When hcp Ru (P63/mmc) (-3% uniaxial strain along [11-20]) is calculated with r²SCAN (remark: without LO-TO splitting), the highest optical phonon frequency at Γ is 255 cm-1.

We ran DFT-LDA on zinc tin antimonide (I-42d, No. 122) (remark: without LO-TO splitting) and found that its highest optical phonon frequency at Γ is 211 cm-1.

We ran r²SCAN on GaMg2Ge (Amm2, No. 38) and found that its ρ_calc is 4.026 g/cm3, its mean distance to the closest neighbouring atom is 2.623 angstrom, its lattice constant a is 3.982 angstrom, its b lattice parameter is 4.125 angstrom, its lattice parameter c is 9.590 angstrom and its mean bond length between the Mg site and its 7 nearest neighbours is 2.889 angstrom.

We ran GGA-PBEsol on L12 Co3Ti (Pm-3m, No. 221) ((001) in-plane biaxial strain of -1.5%) (remark: doubtful: the cells may be in different spin or electronic states, so their differences needn't come from the stated change) and found that its net magnetic moment μ is 0.1 Bohr magnetons per atom.

We ran GGA-PBEsol on Cu5Sc (F-43m, No. 216) and found that its lowest q = 0 optical phonon frequency ν_opt (minus sign if imaginary) is 92.04 cm-1, its electron-phonon coupling constant λ is 0.383 and its 300 K electron mean free path is 6.135 nm.

We ran GGA-PBEsol on CsCl-type rubidium iodide (Pm-3m, No. 221) (remark: without LO-TO splitting) and found that its highest optical phonon frequency at Γ is 62 cm-1. As measured, RbI (Fm-3m) has a highest zone-centre phonon of 76 cm⁻¹ (film, far-infrared transmission).

When ZrPtCoAl (F-43m) is calculated with GGA-PBEsol (remark: not the ground state), the formation enthalpy is -0.7 eV atom⁻¹.

We ran MACE-MPA-0 (machine-learned potential) on Zr3CuPtNiAl3 (P-6) and found that its formation enthalpy is -0.7 eV atom⁻¹.